Computed values

AlB2-type YSi2(10-11) surface by LDA => work function 4.27 eV [experimental value: YSi2 (phase not stated): work function 3.26 eV]
Al8Mo11ReN24 (space group Amm2) by r²SCAN => magnetic moment 0.00 μB/atom
Cr2W8N11 (space group Cmmm) by r²SCAN => formation energy -0.32 eV/atom
Ag4GaTa3O12(12-32) surface (space group R-3) by r²SCAN => surface energy 0.99 J/m2
KCuHfS3 (space group P21/m) by r²SCAN => shear modulus 26 GPa, Young's modulus 64 GPa
LiCa2Si3(10-11) surface (space group P6/mmm) by r²SCAN (remark: on (10−11), with the saddle 0.38 eV below the gas) => barrier to splitting gaseous NH3 in r2SCAN 0.00 eV
LiMg11Zn4Te16 (space group I-42m) by r²SCAN => volume 32.3 Å³/atom
Co2Ga4O9 (space group C2/m) by r²SCAN+U => elongation of the equilibrium shape 1.15, flatness of the equilibrium shape 1.44, share of the equilibrium shape on its main form of face 34 %, mean surface energy of the equilibrium shape 1.25 J/m², formation energy of a 5 nm particle -1.707 eV per atom, sphericity of the equilibrium shape 0.85
Al4SbSiTe3 (space group P3m1) by r²SCAN+D4 => bulk modulus 27 GPa
Co10AlB3 (space group Fm-3m) by r²SCAN => calculated band gap 0.00 eV
In2Zr6P3S6 (space group R32) by r²SCAN => volume 22.5 Å³/atom
In (space group Cmce) by r²SCAN+rVV10 => magnetic moment 0.00 μB/atom
Ga2SiTe(112) surface (space group I-42d) by r²SCAN+rVV10 (remark: may be polar) => surface energy 0.91 J/m2
FeTi6N4 (space group Cmcm) by r²SCAN => density 5.56 g/cm³, energy above competing phases 44 meV/atom, cohesive energy 6.21 eV/atom, states at Fermi level 0.44 per eV per atom
LaB3O6 (space group C2/c) by HSE06 => volume 10.6 Å³/atom [experimental value: volume 10.53 Å³/atom (diffraction)]
Cu3Mg16O19 (space group P1) by r²SCAN+U => bulk modulus 167 GPa
zinc blende BeS by HSE06+D3 => calculated least direct gap 6.85 eV, density 2.47 g/cm³, energy above competing phases -1215 meV/atom [experimental value: density 2.36 g/cm³ (cubic, 298 K)]
ErPt2Ga(10-13) surface (space group P6_3/mmc) by r²SCAN => surface energy 1.40 J/m2
Co2RhPt (space group P2/m), (001) surface, slab: large by r²SCAN => adsorption energy of O by r2SCAN 0.38 eV
V2MoO8 (space group Cmm2), neutral Mo monovacancy (v_Mo) by r²SCAN+rVV10 => change of the net moment by a vacancy 0.00 μB
Hf3ReOsHg2(010) surface (space group Cmcm) by r²SCAN => surface energy 0.58 J/m2
RuPt (space group P4/nmm), (001) surface by r²SCAN => surface energy 1.80 J/m2
CuS(0001) surface (space group P-3m1) by r²SCAN => surface energy 0.13 J/m2
YZrRe3Ir(10-13) surface (space group P6_3mc) by r²SCAN => surface energy 2.60 J/m2
Li8Th3ZrTe12(001) surface (space group P2) by the study of adsorption in HSE06+D4 (starting from r²SCAN's structures) => adsorption energy of CO by HSE06+D4 -0.39 eV
Ni2In2Sn(0001) surface (space group P3m1) by RPBE => adsorption energy of CO by RPBE -0.80 eV
Pd3AsS5 (space group P212121), (001) surface by r²SCAN (remark: on (001), S next to Pd, H to As) => barrier to splitting gaseous H2S in r2SCAN 0.24 eV, barrier to splitting adsorbed H2S in r2SCAN 0.43 eV, transition-state energy for splitting H2S in r2SCAN 0.24 eV, energy of H2S's fragments side by side in r2SCAN 0.23 eV
SrHgO2 (space group R-3m) by HSE06 => formation energy -1.72 eV/atom
MgSc2O4(100) surface (space group Fd-3m) by PBEsol (remark: may be polar) => surface energy 1.83 J/m2
YCuS2 (space group Pnma) by r²SCAN => formation energy -1.60 eV/atom
Pd4Pt2AsTe11 (space group P-3m1) by r²SCAN => formation energy -0.35 eV/atom
SrLaInSeS3 (space group Pnma) by r²SCAN+rVV10 => shear modulus 29 GPa, Young's modulus 75 GPa